SrTiN$_{2}$ [P4/nmm, #129]
functional: DFT (PBEsol)
lattice parameter a: 3.858 Å
unit-cell edge length c: 7.653 Å
crystallographic density D$_{x}$: 4.767 g cm⁻³
average nearest-neighbor distance ⟨d$_{NN}$⟩: 2.068 Å
shortest bond length from N to its first coordination sphere: 1.825 Å
longest N–X distance (X = first-shell neighbor): 2.038 Å
expt.: a = 3.882, c = 7.701 Å (powder, diffraction)